With rev-vdW-DF2, we obtain for LiO$_{2}$Br in #138 ((001) biaxial strain, ε = +1.2%) a volume of 14.2 Å³ per atom.
With r2SCAN meta-GGA, we obtain for AlRu$_{4}$Nb$_{2}$Ti in #166 ((0001) biaxial strain, ε = -1%) a volume of 14.7 Å³ per atom.
Calculations on Li$_{2}$Ba$_{2}$AsBi in #187 with DFT (PBEsol) yield a volume of 29.2 Å³ per atom.
Calculations on Ba2SbTaO6 in C2/m with MS2 (remark: doubtful: it includes the strain energy of another functional's geometry) yield a formation energy of -2.67 eV per atom.
Calculations on Ga$_{2}$CaSr$_{2}$As$_{4}$ in #12 with PET-MAD-S 1.6 (machine-learned potential) yield a lowest optical phonon at the zone centre (negative if imaginary) of 72.06 cm⁻¹.
Calculations on RbIrSbO6 in P312 (+3.6% shear strain between [11-20] and [0001]) with DFT (PBEsol) (remark: doubtful) yield an energy relative to the unstrained cell of 0.785 meV/atom and a shear stress of 0.400 GPa.
Calculations on Ge2Si7C in Imm2 with DFT (PBEsol) yield a calculated band gap of 0.00 eV.
With rev-vdW-DF2, we obtain for SnHgS in #63 (at a pressure of 1 GPa) a volume of 25.7 Å³ per atom.
Calculations on Ni$_{4}$Pd$_{2}$FeMn in #123 ((001) biaxial strain, ε = -0.5%) with DFT (PBEsol) yield a volume of 11.9 Å³ per atom.
With vdW-DF3-opt1, we obtain for MgZrN2 in P3m1 a hole mass (harmonic mean over directions) of 0.558 m_e.
Calculations on Ni$_{3}$C in #182 with HSE06 hybrid DFT yield a calculated band gap of 0.00 eV.
With DFT (PBEsol), we obtain for CrCo4Ga3 in P4/mmm (at 4 GPa) a density of states within about 0.2 eV of the Fermi level of 0.659 states/eV per atom, a spin polarisation near the Fermi level of 62.14 %, a largest spin moment on one atom of 1.476 μB, a magnetocrystalline anisotropy (positive for an easy axis) of 0.033 meV/atom, a magnetocrystalline anisotropy per volume (positive for an easy axis) of 0.469 MJ/m³ and an orbital moment of the most magnetic element of 0.003 μB.
With WC, we obtain for SrZrSbAsO8 in Cm (remark: doubtful: it includes the strain energy of another functional's geometry) a formation energy of -2.01 eV per atom.
Calculations on ordered Mg$_{0.5}$Zn$_{0.5}$Pt$_{3}$ in #225 ((111) biaxial strain, ε = -1.6%) with r2SCAN meta-GGA yield a volume of 14.7 Å³ per atom.
With DFT (PBEsol), we obtain for CoNb$_{15}$ in #65 (-0.8% uniaxial strain parallel to [010]) a density of states within about 0.4 eV of the Fermi level of 1.170 states/eV per atom, an energy relative to the unstrained cell of 0.375 meV/atom and a uniaxial stress, positive in tension of -0.764 GPa.
Calculations on RbTe in #189 (at a pressure of 1 GPa) with HSE06 hybrid DFT yield an electron effective mass of 0.22 electron masses.
Calculations on orthorhombic BeSiN2 in Pna21 with r2SCAN meta-GGA yield a volume of 8.4 Å³ per atom. In experiments on BeSiN2 (Pna21), the volume is 8.36 Å³/atom (diffraction).
Calculations on ZnAuNi$_{2}$ in #139 ((001) biaxial strain, ε = -2.25%) with r2SCAN meta-GGA yield a lattice constant a of 3.751 Å, a lattice constant c of 7.250 Å, a density of 12.37 g/cm³, a mean distance to the nearest neighbour of 2.608 Å, a shortest distance from Zn to its first shell of neighbours of 2.608 Å and a longest distance from Zn to its first shell of neighbours of 2.652 Å.
With DFT (PBEsol), we obtain for ZrAl$_{2}$BaO$_{6}$ in #123 a formation energy of -3.02 eV per atom.
Calculations on SnAuSb in #215 with r2SCAN meta-GGA yield a volume of 26.0 Å³ per atom.
Calculations on SiNiGe in #62 with PET-OMat-S (machine-learned potential) (remark: without LO-TO splitting) yield a highest zone-center phonon of 383 cm⁻¹.
With r2SCAN meta-GGA, we obtain for Pb3CdSeTe3 in Cm (+3% biaxial strain in the (001) plane) a lattice constant a of 15.25 Å, a lattice constant b of 4.575 Å, a lattice constant c of 7.635 Å, a density of 7.579 g/cm³, a mean distance to the nearest neighbour of 2.996 Å and a shortest distance from Cd to its first shell of neighbours of 2.789 Å.
Calculations on ordered Ba$_{0.75}$Ca$_{0.25}$S in #123 with HSE06 hybrid DFT yield a density of 3.920 g/cm³, a mean distance to the nearest neighbour of 3.015 Å, a lattice constant a of 4.441 Å, a lattice constant c of 12.46 Å and a mean distance from the S site to its 6 nearest neighbours of 3.133 Å.
With DFT (PBEsol), we obtain for PtV$_{5}$ in #12 a calculated band gap of 0.00 eV.